* PbSc2HfO6 in P4/mmm: PBE (remark: doubtful) directionally averaged hole effective mass (harmonic mean) 1.356 mₑ
* gamma-gallium selenide in R3m, +1.2% biaxial strain in the (0001) plane: HSE06@PBE calculated energy band gap 1.4 eV; vs expt.: unstrained GaSe (R3m): band gap 2.1 eV (Photoluminescence)
* Ag2La2Ge3O10 in I4/mmm: MACE-MPA-0+D3(BJ) (machine-learned potential) single-crystal elastic constant C11 252.5 GPa, single-crystal elastic constant C12 101.4 GPa, single-crystal elastic constant C13 94.45 GPa, single-crystal elastic constant C33 170.5 GPa, single-crystal elastic constant C44 -72.51 GPa
* InP in P-6m2: GFN1-xTB (tight binding) B0 87 GPa; vs expt.: InP (cubic, F-43m): bulk modulus 71 GPa
* SrPbZr2O6 in P4/mmm: r2SCAN (remark: doubtful) conduction-band effective mass 0.81 mₑ
* Al5GaP3As3 in P3m1, +2% biaxial strain in the (0001) plane: PBEsol+D3(BJ) volume 22 Å³ per atom
* zirconium tetrabromide (ZrBr4) in P2/c, -1.5% biaxial strain in the (001) plane: r²SCAN+D3(BJ) volume 32 Å³ per atom
* WTaS4 in P-6m2: PBE+D3(BJ) cell parameter a 3.228 angstrom, c-axis length 12.02 angstrom, ρ_calc 7.546 g/cc, mean nearest-neighbour (NN) spacing 2.437 angstrom